Simulation summary

thiogallate-type CdAl<sub>2</sub>S<sub>4</sub> / GGA-PBEsol / lowest Γ-point phonon frequency excluding acoustic modes (imaginary reported as negative) 87.42 1/cm / mean clamped-ion dielectric constant 5.282 / long-wavelength refractive index n<sub>∞</sub> averaged over polarisation directions 2.298 / Δn (n<sub>e</sub> − n<sub>o</sub>) -0.025
MgCd2HgTe4 [I-42m] / GGA-PBEsol (remark: without LO-TO splitting) / highest-frequency Γ mode without LO–TO splitting 247 1/cm
cubic La<sub>2</sub>CdSi [Fm-3m] / optB88-vdW / E<sub>form</sub> -0.5 eV/atom
rhombohedral NaGeCl<sub>3</sub> [R3c], +0.75% biaxial strain parallel to (0001) / DD-r²SCANH / computed smallest direct gap 6.612 eV
rhombohedral Li<sub>2</sub>Hg<sub>2</sub>PSb [R3m], uniaxial strain ∥ [1-100]: -1% / HISS+SOC / E<sub>strain</sub> 0.464 meV/atom / uniaxial normal stress (compression negative) -0.714 GPa
Ca2NiN2 [C2/m] / GGA-PBEsol / lowest Γ-point phonon frequency excluding acoustic modes (imaginary reported as negative) 137.1 1/cm
hexagonal SrZnSb [P6<sub>3</sub>/mmc] / BEEF-vdW / electronic density of states near the Fermi level (within about 0.2 eV) 0.768 states/eV per atom
tetragonal CaAg<sub>2</sub>Ge<sub>2</sub> [I4/mmm], uniaxial strain ∥ [110]: -2% / r²SCAN / cell volume per atom 20 Å^3/atom; vs measured: unstrained CaAg2Ge2 (I4/mmm): volume = 20.49 Å³/atom (diffraction)
LiCdInSe3 [Cm], +2.4% biaxial strain in the (001) plane / r²SCAN / lowest Γ-point phonon frequency excluding acoustic modes (imaginary reported as negative) 49.97 1/cm / mean clamped-ion dielectric constant 5.778 / long-wavelength refractive index n<sub>∞</sub> averaged over polarisation directions 2.404
cubic Cs<sub>3</sub>TeF [Pm-3m] / GGA-PBEsol (remark: without LO-TO splitting) / highest-frequency Γ mode without LO–TO splitting 162 1/cm
monoclinic Sr<sub>2</sub>CaSSe<sub>2</sub> [C2/c] / PET-OMat-S (machine-learned potential) / E<sub>form</sub> -2.1 eV/atom
tetragonal Mg<sub>2</sub>ScSn [P4/mmm] / SOGGA / computed band-gap energy 0.0 eV
hexagonal LiBaBi [P-6m2] / GGA-PBEsol / average electron effective mass 0.07 m0
monoclinic Cs<sub>2</sub>HgGeS<sub>4</sub> [C2] / HSE / computed band-gap energy 3.1 eV
CsGaS2 [I4/mcm] / r²SCAN / mean clamped-ion dielectric constant 4.206 / long-wavelength refractive index n<sub>∞</sub> averaged over polarisation directions 2.051 / Δn (n<sub>e</sub> − n<sub>o</sub>) 0.261
monoclinic YScNb<sub>2</sub>O<sub>8</sub> [P2] / r²SCAN (remark: doubtful: the cell and its end members may not have kept one structure) / formation energy referenced to the P2/c phases of ScNbO<sub>4</sub> and YNbO<sub>4</sub> 26.43 meV/atom